{"formula": "BaLaH5", "sg": "C2/c", "xc": "DFT (r2SCAN)", "average volume per atom [A^3/atom]": 16.2}
{"formula": "CaLa₂Zn₃", "sg": "P4/mmm", "xc": "r²SCAN+SOC", "average volume per atom [A^3/atom]": 25.9}
{"formula": "Ga₂STe₂", "sg": "Imm2", "case": "at 6 GPa", "xc": "DFT (r2SCAN)", "average volume per atom [A^3/atom]": 25.1}
{"formula": "MnP-type NiSi", "sg": "Pnma", "case": "+2% uniaxial strain along [100]", "xc": "MS-PBEl", "average volume per atom [A^3/atom]": 11.9, "measured": "unstrained NiSi (Pnma): volume = 12.10 Å³/atom (diffraction)"}
{"formula": "MgTi₂Cu₃", "sg": "P4/mmm", "xc": "EAM (force field)", "remark": "doubtful: it relaxed to a cell whose proportions differ from the given one's by over 8%", "average volume per atom [A^3/atom]": 15.9}
{"formula": "Nb₂CuSn", "sg": "P4/mmm", "xc": "SevenNet-l3i5 (machine-learned potential)", "average volume per atom [A^3/atom]": 17.2}
{"formula": "Hf₂TaIrO₈", "sg": "Cmm2", "xc": "DFT-PBEsol", "average volume per atom [A^3/atom]": 11.9}
{"formula": "MgSn₂ZnSe₄", "sg": "P4̄2m", "xc": "DFT-PBEsol", "average volume per atom [A^3/atom]": 30.0}
{"formula": "MnPdPt₂O₆", "sg": "Cmmm", "xc": "DFT (r2SCAN)", "remark": "not the ground state", "average volume per atom [A^3/atom]": 11.3}
{"formula": "V₂TiMoS₈", "sg": "Pmm2", "xc": "rVV10", "average volume per atom [A^3/atom]": 18.4}
{"formula": "8H-zinc(II) sulfide", "case": "-0.8% biaxial strain in the (11-20) plane", "xc": "DFT (r2SCAN)", "average volume per atom [A^3/atom]": 19.4, "measured": "unstrained ZnS (8-layer polytype, P63mc): volume = 19.71 Å³/atom (diffraction)"}
{"formula": "RbO₃Cl", "sg": "R3m", "xc": "DFT (r2SCAN)", "average volume per atom [A^3/atom]": 17.1, "measured": "volume = 17.51 Å³/atom (diffraction)"}
{"formula": "P2Se3", "sg": "P-3m1", "xc": "optB88-vdW", "average volume per atom [A^3/atom]": 22.6}
{"formula": "LaRu", "sg": "P6₃/mmc", "xc": "MS-PBEl", "average volume per atom [A^3/atom]": 25.4}
{"formula": "Pb₅SiC₂", "sg": "R3m", "xc": "DFT-PBEsol", "average volume per atom [A^3/atom]": 24.7}
{"formula": "ordered GaSe₀.₅S₀.₅", "sg": "P1", "xc": "rVV10", "remark": "doubtful: it relaxed to a cell whose proportions differ from the given one's by over 8%", "average volume per atom [A^3/atom]": 24.2}